Computed values

Formula, Space group, Case, Method, Calculated band gap [eV], observed
rhombohedral PbCdTe2, R3m, -, PBEsol+D3, 0.53, -
tetragonal strontium titanate, I4/mcm, -, HSE06, 3.43, "band gap = 3.25 eV (perovskite, single crystal, 8 K, time-gated photoluminescence)"
1T-HfS2, P-3m1, -, GLLB-SC, 1.81, band gap = 1.96 eV (n-type)
Ru2GaP, P21, "(100) surface, 9.5 Å film", r2SCAN, 0.00, -